{"compound": "rhombohedral boron carbide", "method": "r²SCAN+D4", "B0 [GPa]": 238, "observed": "bulk modulus = 233.3 GPa (rhombohedral boron carbide, ceramic, 300 K, resonant ultrasound spectroscopy)"}
{"compound": "perovskite KCoF3", "space_group": "Pm-3m", "method": "RPBE", "low-frequency dielectric constant": 10.1, "observed": "static permittivity = 7.04 (capacitance at 100 kHz)"}
{"compound": "Heusler MnRu2Si", "method": "BLYP", "formation energy [eV atom⁻¹]": -0.31}
{"compound": "CdSiO3", "space_group": "P21/c", "method": "r²SCAN+D3", "formation energy [eV atom⁻¹]": -2.39, "observed": "formation enthalpy = -2.465 eV/atom (monoclinic, 298 K)"}
{"compound": "hexagonal AgYbGe", "space_group": "P-62m, hexagonal", "method": "MS2", "unit cell dimension a [Å]": 6.994, "lattice constant c [Å]": 4.226, "observed": "a = 7.05, c = 4.14 Å (hexagonal ZrNiAl-type, 300 K, diffraction)"}
{"compound": "α-manganese sulfide", "space_group": "Fm-3m, cubic", "system": "using the r²SCAN-relaxed structure", "method": "G0W0 from HSE06 with spin-orbit coupling", "calculated Eg [eV]": 3.47}
{"compound": "K2FeGe3Se8", "space_group": "P21", "method": "vdW-DF3-opt2", "spin contribution to the Fe magnetic moment [Bohr magnetons]": 3.06}
{"compound": "Dy2O3", "space_group": "Ia-3", "method": "r²SCANh", "unit cell dimension a [Å]": 10.582, "observed": "a = 10.665 Å (cubic C-type (bixbyite))"}
{"compound": "D022 tantalum trialuminide", "method": "r²SCAN+D3", "volume [Å³ per atom]": 15.4, "observed": "volume = 15.75 Å³/atom (293 K, diffraction)"}
{"compound": "cubic Bi4Pd3Ce3", "space_group": "I-43d, cubic", "method": "r²SCAN+D4", "remark": "in its own antiferromagnetic order", "magnetic moment per atom [Bohr magnetons per atom]": 0.00}
{"compound": "wurtzite gallium nitride", "method": "HSE06", "B0 [GPa]": 199, "observed": "bulk modulus = 188 GPa (hexagonal)"}
{"compound": "ε-cobalt monosilicide", "method": "BEEF-vdW, with its ensemble's spread", "formation energy [eV atom⁻¹]": -0.55, "observed": "formation enthalpy = -24 kcal/mol (FeSi type)"}
{"compound": "hcp dysprosium", "space_group": "P6_3/mmc, hexagonal", "method": "LDA", "elastic stiffness constant C33 [GPa]": 92.3, "elastic stiffness constant C44 [GPa]": 23.0, "elastic stiffness constant C66 [GPa]": 28.4, "observed": "C33 = 79 GPa (single crystal, 300 K), C44 = 24.3 GPa (single crystal), C66 = 26.4 GPa (hexagonal, single crystal, 4.2 K)"}
{"compound": "rock-salt sodium fluoride", "space_group": "Fm-3m, cubic", "method": "vdW-DF-cx", "remark": "without LO-TO splitting", "maximum zone-center phonon frequency (no LO-TO splitting) [cm⁻¹]": 238, "observed": "highest zone-centre phonon = 250.5 cm⁻¹"}
{"compound": "orthorhombic calcium silicon nitride", "method": "AM05", "unit cell dimension a [Å]": 5.115, "length of lattice vector b [Å]": 10.177, "lattice constant c [Å]": 14.784, "observed": "a = 5.123, b = 10.207, c = 14.823 Å (150 K, diffraction, on the paper's own axes)"}
{"compound": "A15 triniobium aluminide", "method": "MS2", "formation energy [eV atom⁻¹]": -0.19, "observed": "formation enthalpy = -77 kJ/mol (powder, 298 K, Knudsen effusion vapour pressure)"}
{"compound": "dioptase (CuSiO3·H2O)", "method": "r²SCAN", "calculated Eg [eV]": 1.84, "observed": "band gap = 3.8 eV (rhombohedral dioptase, hexahydrate, powder, 300 K, UV-VIS reflectance)"}
{"compound": "scheelite calcium tungstate", "method": "PBE+D3", "high-frequency dielectric constant": 3.82, "observed": "electronic permittivity = 3.4 (in the basal plane)"}
{"compound": "AlB2-type TaB2", "space_group": "P6/mmm", "method": "r²SCAN-L", "unit cell dimension a [Å]": 3.090, "lattice constant c [Å]": 3.334, "observed": "a = 3.09, c = 3.24 Å (C32)"}
{"compound": "rhombohedral TlBiS2 (thallium bismuth sulfide)", "space_group": "R-3m, rhombohedral", "system": "using the r2SCAN-rVV10 relaxed structure", "method": "G0W0 from PBE", "calculated Eg [eV]": 0.82, "observed": "band gap = 0.4 eV"}
{"compound": "La3CuGeSe7", "space_group": "P63", "method": "r²SCAN0", "unit cell dimension a [Å]": 10.769, "lattice constant c [Å]": 6.166, "observed": "a = 10.62 Å (hexagonal)"}
{"compound": "Ti2AlN", "space_group": "P63/mmc", "method": "optB88-vdW", "elastic stiffness constant C33 [GPa]": 284, "elastic stiffness constant C44 [GPa]": 125, "elastic stiffness constant C66 [GPa]": 119}
{"compound": "rhombohedral Bi", "space_group": "R-3m", "method": "B3LYP, Reuss's bound, as under hydrostatic pressure", "B0 [GPa]": 6, "observed": "bulk modulus = 31 GPa (polycrystal)"}
{"compound": "hcp cadmium", "space_group": "P6_3/mmc, hexagonal", "method": "MS2", "longitudinal sound speed cl [km s⁻¹]": 3.30, "transverse elastic wave velocity [km s⁻¹]": 1.79, "Debye temperature θD [K]": 208, "observed": "longitudinal speed of sound = 2.78 km/s (bulk (plate) velocity), transverse speed of sound = 1500 m/s (from measured elastic properties), Debye temperature = 209 K (A3)"}